Computed values

Li2TiAgB4 (P-6m2) by r2SCAN+rVV10 -> magnetization M 0.00 μ_B/atom
Y2RuH2 (I4/mmm) by PBE -> crystallographic density D_x 6.19 g/cm3, formation energy ΔE_cp relative to the most competing phases 56 meV/atom, cohesive energy E_c 4.43 eV atom⁻¹, DOS at the Fermi level 0.37 per eV per atom
LaPdSi3 (I4mm) by r²SCAN -> minimum over directions of the r2SCAN phonon-limited resistivity ρ at 300 K 16.42 μΩ cm, resistivity anisotropy ρ_max/ρ_min (r2SCAN) 3.41, ρ_ph(77 K) from Ziman's formula with r2SCAN 2.91 μΩ cm, temperature coefficient of resistivity (TCR) due to electron-phonon scattering at 300 K, calculated with r2SCAN 0.379 % per K, Drude momentum relaxation time at T = 300 K calculated with r²SCAN 10.0 fs, intraband plasma energy at the r2SCAN level 4.76 eV
LuPO4 (P6222) by r²SCAN -> magnetization M 0.00 μ_B/atom
LaBi3S6 (Pmn21) by r2SCAN+rVV10 -> low-frequency dielectric constant 48.9
Rb4MgI6 (R-3c) by r²SCAN -> formation enthalpy -1.59 eV atom⁻¹
Al4Sb2O9 (P321) by r²SCAN -> crystallographic density D_x 4.33 g/cm3, formation energy ΔE_cp relative to the most competing phases 13 meV/atom, cohesive energy E_c 5.68 eV atom⁻¹
MgIr3Si7 (R-3c) by r2SCAN, from the optical spectrum -> Drude plasma energy ħω_p 2.80 eV
YRhP (P63/mmc) by r²SCAN -> crystallographic density D_x 6.65 g/cm3, formation energy ΔE_cp relative to the most competing phases 37 meV/atom, cohesive energy E_c 5.69 eV atom⁻¹, DOS at the Fermi level 0.58 per eV per atom
UOCl4 (I4/m) by r2SCAN+D4 -> crystallographic density D_x 4.04 g/cm3, formation energy ΔE_cp relative to the most competing phases 24 meV/atom
KBaSiP2 (Fmmm) by r²SCAN -> average volume per atom 30.6 Å³/atom
Li2BeO2 (P-3m1) by r²SCAN -> magnetization M 0.00 μ_B/atom
SrHgO2 (R-3m), temperature: 300, bands: hse06, carriers: holes, doping: 19 by strained cells' stresses (r2SCAN) -> P-wave modulus (AMSET input) 82 GPa
SrBC3N3 (R-3c) by r²SCAN -> electronic contribution to the dielectric constant 4.12, minimum optical phonon frequency at q = 0 54 1/cm, ω_max(Γ) with LO–TO splitting 2166 1/cm
PtB (R-3m) by r²SCAN -> magnetization M 0.00 μ_B/atom
ordered Ga0.5Al0.5Br2 (I41/a) by r2SCAN+D4 -> formation enthalpy -1.02 eV atom⁻¹
MgInP8 (P-1) by r²SCAN -> highest zone-centre vibrational wavenumber excluding the longitudinal-optical (LO) shift 436 1/cm, frequency of the lowest-lying optical mode 64 1/cm, RMS phonon frequency 280 1/cm
TiNb2Re (Fm-3m) by r²SCAN -> average volume per atom 16.6 Å³/atom
Li3YBi2Se2S4 (P-3m1) by r2SCAN+D4 -> computed Kane parameter E_p for the transition across the lowest direct bandgap 0.66 eV, computed blueshift of the optical absorption onset from the electronic band gap 0.47 eV
Li2Mg2In (R-3m) by r2SCAN, for the best-conducting or the mean polarisation -> energy of the first plasmon for the polarisation of highest conductivity or averaged over polarisations 10.94 eV
Rb2HfF6 (P-3m1) by r²SCAN -> average volume per atom 17.1 Å³/atom [measured: volume 17.43 Å³/atom (diffraction)]
LuHSe (P-6m2), carriers: holes by a thermal average over PBEsol's bands (fitted to HSE06's) -> valence-band conductivity effective mass based on HSE06 bands 0.236 mₑ
SnP2S6 (R3) by HSE06+D3 -> magnetization M 0.00 μ_B/atom
LaLuP2O8 (Pc), temperature: 300 by Boltzmann equation in PET-OMat, on a structure that the potential relaxed and DFT didn't -> κ_C/(κ_P + κ_C) at 300 K (phonon BTE, ML potential) 20 %, 4ph share of the total scattering rate of heat-carrying phonons at 300 K (phonon BTE with an ML potential) 4 %, Λ at κ_cum/κ_L = 0.5 (MLP-based phonon BTE, 300 K) 13.7 nm, lattice contribution to the a-axis thermal conductivity at 300 K (MLFF + BTE) 1.76 W/m-K, lattice thermal conductivity κ_b at 300 K from BTE calculations with an ML potential 1.75 W/m-K, c-axis κ_lat at 300 K from Boltzmann transport with a machine-learned force field 2.14 W/m-K
K3PdCl5 (Pnma) by HSE06 -> computed smallest direct band-gap energy E_g,dir 3.26 eV
NaReO4 (I41/a) by r²SCAN -> average volume per atom 13.8 Å³/atom
ThAlGe (P63/mmc) by PBEsol -> crystallographic density D_x 8.41 g/cm3, DOS at the Fermi level 0.81 per eV per atom
K3TlF4 (Pm-3m) by LDA -> average volume per atom 18.0 Å³/atom
MoP2H (R-3m) by r²SCAN -> electronic contribution to the dielectric constant 15.21
1T-TiSe2 by r²SCAN -> formation enthalpy -1.30 eV atom⁻¹
GaAsO4 (C2221) by r²SCAN -> crystallographic density D_x 3.90 g/cm3, formation energy ΔE_cp relative to the most competing phases 13 meV/atom, cohesive energy E_c 4.48 eV atom⁻¹ [measured: GaAsO4 (hexagonal, P3121): density 4.2 g/cm³]
GaSi2As (R3m) by r2SCAN, of the electrons alone -> refractive index n 3.428, birefringence δ 0.124